{"formula": "rhombohedral Hf2Mg3", "sg": "R-3m", "xc": "PBEsol", "volume [Å³ per atom]": 22}
{"formula": "cubic lutetium nitride", "sg": "F-43m", "xc": "r²SCAN-L", "volume [Å³ per atom]": 17, "experiment": "LuN (Fm-3m): volume = 13.53 Å³/atom (diffraction)"}
{"formula": "monoclinic Cu2GeO3", "sg": "Cc", "xc": "PBEsol", "volume [Å³ per atom]": 12}
{"formula": "CsBr", "sg": "R3m", "xc": "PBEsol", "volume [Å³ per atom]": 46}
{"formula": "Mn2FeCoNi8", "sg": "Fmmm", "xc": "r²SCAN", "remark": "not the ground state", "volume [Å³ per atom]": 11}
{"formula": "orthorhombic ordered PbSe0.75Te0.25", "sg": "Cmmm", "xc": "r²SCAN+SOC", "volume [Å³ per atom]": 31}
{"formula": "trigonal Ti2W4C3Si3", "sg": "P3m1", "xc": "PBEsol", "volume [Å³ per atom]": 12}
{"formula": "monoclinic Nb2H", "sg": "C2/m", "xc": "rev-vdW-DF2", "volume [Å³ per atom]": 13}
{"formula": "cubic PtNiMnSc", "sg": "F-43m", "xc": "MACE-MPA-0 (machine-learned potential)", "volume [Å³ per atom]": 15}
{"formula": "tetragonal ordered AlAs0.5P0.25Sb0.25", "sg": "I-4", "xc": "HSE06", "volume [Å³ per atom]": 24}
{"formula": "orthorhombic ordered Cd0.5Zn0.5S0.75Te0.25", "sg": "Amm2", "case": "at 4 GPa", "xc": "PBEsol", "volume [Å³ per atom]": 23}
{"formula": "rhombohedral ordered Cd0.2Hg0.8Se0.2Te0.8", "sg": "R3m", "xc": "SOGGA11", "volume [Å³ per atom]": 37}
{"formula": "orthorhombic PdCoNb", "sg": "Imm2", "xc": "PBEsol", "volume [Å³ per atom]": 14}
{"formula": "cubic CuRuTi2", "sg": "Fm-3m", "xc": "r²SCAN+rVV10", "volume [Å³ per atom]": 14}
{"formula": "monoclinic Ag5Au2", "sg": "C2/m", "xc": "HSE06", "volume [Å³ per atom]": 18}
{"formula": "SrCu2Sn", "sg": "R-3m", "xc": "r²SCAN", "volume [Å³ per atom]": 23}
{"formula": "FrLuTe2", "sg": "P63/mmc", "xc": "PBEsol", "volume [Å³ per atom]": 37}
{"formula": "orthorhombic potassium aurate", "sg": "Cmcm", "case": "+0.75% biaxial strain in the (001) plane", "xc": "optB88-vdW", "volume [Å³ per atom]": 19, "experiment": "unstrained KAuO2 (Pmmm): volume = 15.75 Å³/atom (diffraction)"}
{"formula": "monoclinic Bi3SbTe6", "sg": "Pm", "xc": "r²SCAN+D3(BJ)", "volume [Å³ per atom]": 34}
{"formula": "triclinic CuGeF6", "sg": "P-1", "xc": "PBEsol", "volume [Å³ per atom]": 12}
{"formula": "monoclinic Tl3YAc2Te6", "sg": "C2/m", "xc": "PBEsol", "volume [Å³ per atom]": 37}
{"formula": "In3NAsSb", "sg": "P3m1", "case": "+1% uniaxial strain along [1-100]", "xc": "r²SCAN", "volume [Å³ per atom]": 26}
{"formula": "spinel V2MgO4", "sg": "Fd-3m", "case": "+1% biaxial strain in the (001) plane", "xc": "r²SCAN+D3(BJ)-ATM", "remark": "not the ground state", "volume [Å³ per atom]": 10, "experiment": "unstrained V2MgO4 (Fd-3m): volume = 10.66 Å³/atom (diffraction)"}
{"formula": "ScAgSnS3", "sg": "Cmc21", "xc": "r²SCAN", "volume [Å³ per atom]": 23}
{"formula": "γ′-trinickel aluminide", "sg": "Pm-3m", "xc": "SevenNet-l3i5 (machine-learned potential)", "volume [Å³ per atom]": 11}
{"formula": "rhombohedral COSe", "sg": "R3m", "xc": "optPBE-vdW", "volume [Å³ per atom]": 24}
{"formula": "monoclinic SnMgP2O8", "sg": "C2/m", "xc": "PBEsol", "volume [Å³ per atom]": 11}
{"formula": "Ca4Cd", "sg": "P-1", "xc": "HSE06", "volume [Å³ per atom]": 38}
{"formula": "tetragonal V4MoNb", "sg": "I-4m2", "xc": "r²SCAN+SOC", "volume [Å³ per atom]": 15}
{"formula": "trigonal Al2Ga4PSb5", "sg": "P3m1", "xc": "LDA", "volume [Å³ per atom]": 27}
{"formula": "BaZn3Ga", "sg": "I4mm", "xc": "HSEsol", "volume [Å³ per atom]": 22}
{"formula": "cubic La4O", "sg": "Pm-3m", "case": "-1.6% biaxial strain in the (110) plane", "xc": "PBEsol", "volume [Å³ per atom]": 26}